Computed values

Formula & Space group & Case & measured & Method & Result \\
\hline
Zr3Ti2Si3 & P63/mcm, hexagonal & - & - & LAK & average DOS within approximately ±0.4 eV of the Fermi level 0.532 states/eV per atom \\
PdAu & - & (11-20) surface slab, approximately 8 Å thick, {110} in cubic notation, with nickel replacing the outermost palladium & - & PBEsol & average nearest-neighbor distance 2.610 Å; thickness d from the bottommost to the topmost atom 6.947 Å; nearest-neighbour distance from a substitution site to the rest of the slab 2.458 Å \\
(0001) InGaO3 surface & R-3, rhombohedral & 18.8 Å thick film & - & PBEsol & average nearest-neighbor distance 1.986 Å; distance between the top and bottom atomic planes of the slab 16.71 Å; minimum atomic pair distance r_min 1.919 Å \\
gamma-InSe & R3m & sheet, 2 layers & InSe (R3m): optical gap = 2.84 eV (nanostructure, 1 layer, 300 K, Photoluminescence) & PBE0@PBE & calculated bandgap 2.23 eV \\
Pt3Ga7 & Im-3m, cubic & neutral Pt vacancy (V_Pt), 40-atom simulation cell & - & r2SCAN & average DOS within approximately ±0.4 eV of the Fermi level 0.219 states/eV per atom \\
ThOs2Si2 & I4/mmm, tetragonal & substitutional Au on the Os site (Au_Os), 1 out of 10 & - & rVV10 & average DOS within approximately ±0.4 eV of the Fermi level 0.434 states/eV per atom \\
CaCd2P2 & P-3m1 & (11-20) surface, 6.4 Å film & - & r2SCAN & surface formation energy 0.89 J m⁻² \\
CsKF2 & P4/mmm & (110) surface, 5.7 Å film & - & r2SCAN & average nearest-neighbor distance 2.698 Å; distance between the top and bottom atomic planes of the slab 3.287 Å; minimum atomic pair distance r_min 2.517 Å \\
Na4ZnCdS4 & I222 & (001) surface, 21.8 Å film & - & PBEsol & E_vac − E_CBM 2.74 eV \\
(110) monoclinic indium germanate surface & - & 15.7 Å thick film & - & PBEsol & surface formation energy 0.94 J m⁻² \\
ordered InP0.25As0.5Sb0.25 & Cmmm, orthorhombic & neutral Sb vacancy (V_Sb), 32-atom simulation cell & - & PBEsol & average nearest-neighbor outward relaxation at the defect site 0.027 Å; greatest distance moved by any host atom 0.115 Å \\
(11-20) ordered Mg0.5Cd0.5Se surface & R3m, rhombohedral & 4.3 Å thick film & - & HSE06 & calculated Eg^dir 3.380 eV \\
(010) monoclinic sodium hydroxide surface & - & 10.1 Å thick film & - & LDA & ionisation energy 4.31 eV \\
NbRu2Al & P4/mmm, tetragonal & - & - & LDA & cell length a 3.057 Å; c-axis lattice parameter 6.012 Å; density ρ 9.519 g/cc; average nearest-neighbor distance 2.623 Å; minimum atomic pair distance r_min 2.613 Å \\
bcc indium & - & - & - & PBE & average DOS within approximately ±0.2 eV of the Fermi level 0.466 states/eV per atom; Fermi velocity averaged over the Fermi surface 15.11 10⁵ m/s \\
MgCd3 & - & (111) film, about 10 Å thick, with Zn for the outermost Cd & - & PBEsol & calculated bandgap 0.00 eV \\